DFT results

Formula, Space group, Theory, Result, measured
CdZnSeTe, "P3m1, No. 156", SCAN+rVV10, formation energy -0.54 eV per atom, -
L12 PtCo₃, -, DFT (r2SCAN), density 12.66 g/cm³; mean distance to the nearest neighbour 2.583 Å; lattice constant a 3.653 Å; mean distance from the Co site to its 12 nearest neighbours 2.583 Å, a = 3.664 Å
tin lead silicide Sn₈PbSi, "I-4, No. 82", DFT (LDA), lowest optical phonon at the zone centre (negative if imaginary) 50.84 cm⁻¹, -
RuPtAl2, P4/mmm, AM05+SOC, volume 13.5 Å³ per atom, -